Within HSE06 hybrid DFT, RbTlI2 (rubidium thallium iodide) (space group R-3m) is found to have a volume of 48.4 Å3/atom.
Within HSE06 hybrid DFT, the (11-20) surface plane of Zr-Au-Cu compound ZrAuCu (space group P-6m2) (film thickness 13.4 Å) is found to have a workfunction of 4.22 eV.
LaRhNiP2 (space group P4/nmm) was studied in HSE06 hybrid DFT, where its average DOS within approximately ±0.2 eV of the Fermi level equals 0.211 states/eV per atom.
A P_Sb center (site 3 of 3) in Ga2AlAsSb2 (space group P2) (1 of 8 replaced) was studied in mBEEF (remark: doubtful: it includes the strain energy of another functional's geometry), where its substitutional energy equals -0.39 eV.
An Au_Pt center in Ba-Ca-Pt-Al compound BaCaPtAl (space group R3m) (25% Au-doped) was studied in HSE06 hybrid DFT, where its average DOS within approximately ±0.4 eV of the Fermi level equals 0.742 states/eV per atom.
Ca6Sc2Cu3Au5 (space group I4mm) was studied in r2SCAN meta-GGA, where its volume equals 21.8 Å3/atom.
Within HSE06 hybrid DFT, a Mo_Ta center in L12 TaCo3 (space group Pm-3m) (1 of 8 replaced) (remark: doubtful: it includes the strain energy of another functional's geometry) is found to have a substitutional energy of 1.65 eV.
Within vdW-DF3-opt1, Ca3Cu6As3SbP2 (space group P31m) (remark: doubtful: it includes the strain energy of another functional's geometry) is found to have a ΔHf of -0.44 eV atom⁻¹.
A Ni_Co center (next to 4 Al, 4 Co and 4 Ta) in Ta-Nb-Co-Al compound TaNbCo3Al3 (space group P4mm) (1 of 12 replaced) was studied in r2SCAN+rVV10 (remark: doubtful: it includes the strain energy of another functional's geometry), where its substitutional energy equals -0.27 eV.
Within PET-OMat-S+D3(BJ) (machine-learned potential), PtBr3 (platinum bromide) (space group C2/c) is found to have a volume of 26.8 Å3/atom. In experiments on PtBr3 (R-3), the volume is 27.06 Å³/atom (diffraction).
The (100) surface plane of FrCuO (francium copper oxide) (space group Cmcm) (film thickness 12.2 Å) was studied in HSE06 hybrid DFT, where its theoretical band gap equals 1.66 eV.
The (100) surface plane of SrLaNiO4 (strontium lanthanum nickel oxide) (space group I4mm) (film thickness 9.5 Å) was studied in AM05 (remark: doubtful), where its workfunction equals 3.50 eV.